We ran r2SCAN+D3(BJ) on a zinc dopant on a germanium site (Zn_{Ge}) in BaMgAgGe₂ in I4̄m2 (on 1 of 18 sublattice sites) and found that its substitutional energy is 0.72 eV. When Ba₂CN₂Br₂ in C2/m is calculated with r²SCAN (remark: doubtful), the reciprocal of the direction-averaged inverse hole effective mass is 2.534 m_0. When the (110) surface of MgNbRuAl in F-43m (17.7 Å film) is calculated with PBEsol, the surface formation energy is 2.04 J m-2. When rubidium permanganate in Pnma is calculated with PET-OMat-S (machine-learned potential), the volume is 18.8 Å³ per atom. Experiment gives it a volume of 17.42 Å³/atom (diffraction). When Zr substituting for Ti in TiMoCu in P4/nmm (1 in 8) is calculated with PBEsol, the electronic density of states near the Fermi level (within about 0.4 eV) is 0.576 states/eV per atom. We ran r²SCAN on the (110) surface of CrMnIrSi in F4̄3m (thickness t = 6.2 Å) (remark: doubtful: it includes the strain energy of another functional's geometry) and found that its surface formation energy is 2.36 J m-2. When Ba2CuAg3O4 in C2/m is calculated with r²SCAN, the CBM effective mass is 1.09 m_0. We ran TM on BaZnIn in C2/m (remark: doubtful: it includes the strain energy of another functional's geometry) and found that its E_form is -0.30 eV/atom. We ran r2SCAN+D3(BJ) on an antimony dopant on an arsenic site (Sb_{As}) (site 1 of 2) in Ga₃NPAs in Cm (on 1 of 6 sublattice sites) and found that its substitutional energy is 1.16 eV. When a niobium dopant on a vanadium site (Nb_{V}) in ScV₂B₆ in P6/mmm (on 1 of 12 sublattice sites) is calculated with OFR2 (remark: doubtful: it includes the strain energy of another functional's geometry), the substitutional energy is -0.19 eV. When SrBiBS4 in C2/m is calculated with HSE12, the calculated bandgap energy is 2.80 eV. When the (100) surface of CeCoGe₃ in I4mm (thickness t = 10.6 Å) is calculated with optPBE-vdW (remark: doubtful), the electronic density of states near the Fermi level (within about 0.2 eV) is 1.511 states/eV per atom. When Ta8Co15IrAl8 in F-43m is calculated with PBEsol, the electronic density of states near the Fermi level (within about 0.4 eV) is 0.596 states/eV per atom, the near-E_F spin polarization is -11.90 % and the max. atomic spin moment m_s is 1.038 μB. When a neutral silver-on-platinum antisite (Ag_{Pt}) (site 3 of 5) in Pt₁₂AgZn₃ in P4/mmm (32 atoms per supercell, pure elements as reference) is calculated with SevenNet-l3i5 (machine-learned potential), the ΔE_f is 0.25 eV. We ran PBEsol on the (001) surface of RhNi₃ in Pmmn (thickness t = 8.8 Å) and found that its magnetization M is 0.77 μB/atom. We ran PBEsol on a neutral P vacancy (next to 2 Os and 2 P) in α-OsP4 in P21/c (30-atom cell) (remark: doubtful: the moment doesn't fit the electron count, so bands are partly filled on this k-mesh) and found that its M_tot per cell is 0.832 μB and its max. atomic spin moment m_s is 0.121 μB.